Simulation summary

[DFT-r2SCAN] CaCuGeO4·H2O (P21/c): volume = 11.1 Å³ per atom
[r2SCAN+U] monoclinic PuTlCsCl6 (Cc): volume = 32.5 Å³ per atom
[DFT-r2SCAN] rhombohedral Co15Mn2Y2 (R-3m): volume = 12.9 Å³ per atom
[r2SCAN+rVV10] orthorhombic ThCuFrTe3 (Cmcm): volume = 36.8 Å³ per atom
[DFT-r2SCAN] RbGa3(SeO3)2F6 (P63mc): volume = 14.6 Å³ per atom; vs experiment: volume = 14.49 Å³/atom (293 K, diffraction)
[r2SCAN+U] rhombohedral Mo3RbCs2F12 (R-3m): volume = 18.9 Å³ per atom
[r2SCAN+rVV10] tetragonal TiMgRb2S4 (I-4): volume = 28.5 Å³ per atom
[r2SCAN+rVV10] monoclinic LiSbPo2 (C2/c): volume = 30.8 Å³ per atom
[r2SCAN+U] cubic ReCeRa2O6 (Fm-3m): volume = 15.8 Å³ per atom
[DFT-r2SCAN] cubic ZnPtPdMg (F-43m): volume = 14.7 Å³ per atom
[DFT-r2SCAN] LaMg2Ag2 (I4/mmm): volume = 23.9 Å³ per atom
[DFT-r2SCAN] RbLiInF5 (C2/c): volume = 16.4 Å³ per atom
[DFT-r2SCAN] tetragonal GaIn10Mg4 (I4/m): volume = 26.2 Å³ per atom
[DFT-r2SCAN] orthorhombic Au2Ag3Sr3 (Cmcm): volume = 26.8 Å³ per atom
[DFT-r2SCAN] CaTiIr2Ge (I-4m2): volume = 18.5 Å³ per atom
[DFT-r2SCAN] hexagonal SnSc3Li3Ge2 (P-62m): volume = 18.2 Å³ per atom
[DFT-r2SCAN] Sc2MnB6 (Pbam): volume = 9.1 Å³ per atom
[DFT-r2SCAN] Ti2MoGe (P4/mmm): volume = 15.4 Å³ per atom
[r2SCAN+rVV10] NaSeBr4 (P-1): volume = 29.9 Å³ per atom
[r2SCAN+rVV10] Rb2NaScCl6 (Fm-3m): volume = 27.1 Å³ per atom
[DFT-r2SCAN] Ti4NbIn3 (I4/mmm): volume = 18.4 Å³ per atom
[r2SCAN+rVV10] NaCa2GaCl6 (R3): volume = 27.0 Å³ per atom
[DFT-r2SCAN] β-NaFeO2-type GaLiSe2: volume = 23.4 Å³ per atom; vs experiment: volume = 22.98 Å³/atom (diffraction)
[r2SCAN+U] tetragonal NiMg14CaO16 (P4/mmm): volume = 9.6 Å³ per atom